Computed values

At the r²SCAN level, trigonal La₂AsF₂ (P3̄m1) shows a bulk modulus of 81 GPa.
According to r²SCAN, the (111) surface plane of monoclinic Sc₂Ca₉O₁₂ (C2/m) (remark: may be polar) has a surface energy of 1.21 J/m2.
At the PBE0 level, monoclinic PtMg₇Ca₂₄O₃₂ (C2/m) shows a density of 3.73 g/cm³ and an energy above competing phases of 101 meV/atom.
According to r²SCAN, tetragonal Re₂WN₃ (P4/mmm) has a shear modulus of 221 GPa and a Young's modulus of 558 GPa.
According to r²SCAN, the (601) surface plane of monoclinic OsW₅NbTa₂ (C2/m) has a surface energy of 3.40 J/m2.
At the r2SCAN+rVV10 level, trigonal Cu₂KPSe₄ (P3₁21) shows a net magnetic moment of 0.00 μB/atom.
According to r²SCAN, the (001) surface plane of monoclinic Sc₂CuLiSe₄ (P2₁/m) has a surface energy of 0.41 J/m2.
According to r²SCAN, the (107) surface of La4ZnO4TeSe2 (I-4m2) (remark: may be polar) has a surface energy of 0.69 J/m2.
According to r²SCAN, rhombohedral YRbS₂ (R3̄m) has a volume of 27.4 Å³/atom. When it is measured, the volume is 26.95 Å³/atom (302 K, diffraction).
At the r²SCAN level, orthorhombic AlSi₄C₄N (Pmc2₁) shows a net magnetic moment of 0.00 μB/atom.
According to r²SCAN, tetragonal Ni₄HfSi₂ (P4₂/mnm) has a bulk modulus of 205 GPa.
At the r2SCAN+rVV10 level, triclinic SnKF₃ (P1̄) shows a net magnetic moment of 0.00 μB/atom.
According to r2SCAN+U, the (11-1) surface of Pd3Ti2Ta2O12 (C2/m) (remark: may be polar) has a surface energy of 1.14 J/m2.
At the r²SCAN level, tetragonal FeNi₄O₅ (I4/m) shows a largest atomic moment of 3.32 μB and a magnetisation of 0.00 T.
At the r²SCAN level, tetragonal Ir₈SrO₂₀ (P4̄2₁m) shows a volume of 12.4 Å³/atom.
According to r²SCAN, monoclinic Ca₈Ge₁₁MoO₃₂ (C2) has a shear modulus of 61 GPa and a Young's modulus of 161 GPa.
At the RPBE level, the (010) surface of FeCoSi2 (P21) (slab: large) shows an adsorption energy of H by RPBE of -0.20 eV, an adsorption energy of Cl by RPBE of -0.99 eV and an adsorption energy of H less that of Cl by RPBE of 0.79 eV.
At the r²SCAN level, orthorhombic FeLaSi₂ (Cmcm) shows a bulk modulus of 96 GPa.
According to r2SCAN+D4, monoclinic UO₅Se (C2/c) has a theoretical band gap of 0.57 eV.
According to r2SCAN+rVV10, tetragonal Cr₈Sr₅RbP₈ (P4/mmm) has a formation energy of -0.76 eV/atom.
According to r²SCAN, CIPS (CuInP2S6) (Cc) has a density of 3.26 g/cm³, an energy above competing phases of 0 meV/atom and a cohesive energy of 3.51 eV/atom.
At the r²SCAN level, the (112) surface plane of tetragonal AlAcBa₂O₅ (I4/mcm) (remark: perhaps lowered by a distortion) shows a surface energy of 0.75 J/m2.
At the r²SCAN level, the (100) surface plane of orthorhombic CuSbTe (Pnma) shows a surface energy of 0.34 J/m2.
At the r²SCAN level, Zr11N12 (P-3m1) shows a density of 6.94 g/cm³, an energy above competing phases of 58 meV/atom, a cohesive energy of 7.07 eV/atom and a states at Fermi level of 0.26 per eV per atom.